Formula; Space group; Case; Theory; Driving force to decompose in water at pH 0 and 0.3 V [eV per atom]; Share of its atoms other than O and H that dissolve or leave as gas at pH 0 and 0.3 V [%]; Volume of the solids with oxygen that it turns into at pH 0 and 0.3 V, over its own
Cr2B; I4/mcm; pH: 0; a Pourbaix diagram (r2SCAN, with tabulated energies of ions and oxides); 3.35; 100; 0.0